Computed values

Q: What does PET-OMat-S (machine-learned potential) give for tetragonal Al2CaGa2 [P4/nmm]?
A: The atomic volume is 20.6 Å^3/atom.
In the lab, Al2CaGa2 (I4/mmm) shows a volume of 20.16 Å³/atom (diffraction).

Task: estimate the PET-MAD-S 1.6 (machine-learned potential) result for scheelite-type YAsO4 [I41/a].
Answer: atomic volume 11.7 Å^3/atom
In the lab, YAsO4 (I41/amd) shows a volume of 12.40 Å³/atom (diffraction).

Task: estimate the PET-MAD-S 1.6 (machine-learned potential) result for orthorhombic AlInScTe4 [Imma].
Answer: atomic volume 31.4 Å^3/atom

Q: What does HSE03 give for tetragonal AgAu3Rh2Zn6 [I4mm]?
A: The atomic volume is 15.1 Å^3/atom.

Q: What does MACE-MPA-0 (machine-learned potential) give for orthorhombic MnNi4Pd4Pt5 [Amm2]?
A: The atomic volume is 14.2 Å^3/atom.

Q: What does r2SCAN meta-GGA give for monoclinic Cd4SSe6Te3Zn6 [Pm]?
A: The atomic volume is 26.4 Å^3/atom.

Q: What does optB88-vdW give for monoclinic HfS2Se2Ta [Cm]?
A: The atomic volume is 22.2 Å^3/atom.

Q: What does GGA-PBEsol give for rhombohedral KScSe2 [R3m]?
A: The atomic volume is 25.4 Å^3/atom.

Q: What does r2SCAN meta-GGA give for tetragonal O4PtTi [I41md]?
A: The atomic volume is 10.7 Å^3/atom.

Q: What does r2SCAN meta-GGA give for orthorhombic Au3Cu2 [Fmmm]?
A: The atomic volume is 15.2 Å^3/atom.

Task: estimate the GGA-PBEsol result for tetragonal Ba4CaF10 [I4/m].
Answer: atomic volume 18.0 Å^3/atom

Q: What does r2SCAN meta-GGA give for La4Ni6Pt2SiGe7 [I-42m]?
A: The atomic volume is 17.4 Å^3/atom.

Q: What does GGA-PBEsol give for orthorhombic CGe [Cmc21]?
A: The atomic volume is 11.9 Å^3/atom.

Q: What does r2SCAN meta-GGA give for monoclinic Br2Cl3Cs2Hg2I [Pm]?
A: The atomic volume is 40.4 Å^3/atom.

Task: estimate the r2SCAN meta-GGA result for orthorhombic AsHf8Sb3 [Amm2].
Answer: atomic volume 21.1 Å^3/atom

Q: What does LDA+U+SOC give for tetragonal F8Li2U [I4/mmm]?
A: The atomic volume is 11.5 Å^3/atom.

Task: estimate the r2SCAN meta-GGA result for monoclinic Ag5Zr [C2/m].
Answer: atomic volume 18.0 Å^3/atom

Task: estimate the HSEsol result for orthorhombic BrCsI2K2 [Cmmm].
Answer: atomic volume 46.1 Å^3/atom

Task: estimate the r2SCAN meta-GGA result for HfTi2Cu4Si4 [Imm2].
Answer: atomic volume 13.9 Å^3/atom

Q: What does GFN1-xTB (tight binding) give for tetragonal AgBeCl4Cu [I-4]?
A: The atomic volume is 23.9 Å^3/atom.

Task: estimate the GGA-PBEsol result for rhombohedral AsGaIn3Sb3 [R3m].
Answer: atomic volume 31.5 Å^3/atom

Task: estimate the GGA-PBEsol result for rhombohedral BKS2 [R-3c].
Answer: atomic volume 24.3 Å^3/atom
In experiments on BKS2 (R-3c), the volume is 24.41 Å³/atom (diffraction).

Q: What does optPBE-vdW give for monoclinic B4CoNi3 [Cm]?
A: The atomic volume is 8.1 Å^3/atom.

Q: What does r2SCAN meta-GGA give for TaNbAsP [Cm]?
A: The atomic volume is 16.7 Å^3/atom.

Q: What does GGA-PBEsol give for orthorhombic Al2Ir [Cmcm]?
A: The atomic volume is 15.1 Å^3/atom.

Task: estimate the rev-vdW-DF2 result for chalcopyrite As2SnZn.
Answer: atomic volume 26.5 Å^3/atom
When it is measured, the volume is 25.04 Å³/atom (diffraction).

Task: estimate the HSE06 hybrid DFT result for orthorhombic Bi2SSe2 [Pnma].
Answer: atomic volume 28.1 Å^3/atom

Task: estimate the PET-OMat-S (machine-learned potential) result for rhombohedral GeSb2Te4 [R-3m].
Answer: atomic volume 30.0 Å^3/atom

Task: estimate the vdW-DF2 result for Al3GaS6 [Cm].
Answer: atomic volume 25.7 Å^3/atom

Q: What does rVV10 give for monoclinic Te3V2 [C2/m]?
A: The atomic volume is 24.7 Å^3/atom.

Task: estimate the GGA-PBEsol result for orthorhombic Cu3Ga3Hf2Ti [Amm2].
Answer: atomic volume 15.1 Å^3/atom

Task: estimate the MACE-MPA-0 (machine-learned potential) result for monoclinic AgAsO3 [C2/m].
Answer: atomic volume 13.0 Å^3/atom
In experiments on AgAsO3 (Pca21), the volume is 13.57 Å³/atom (diffraction).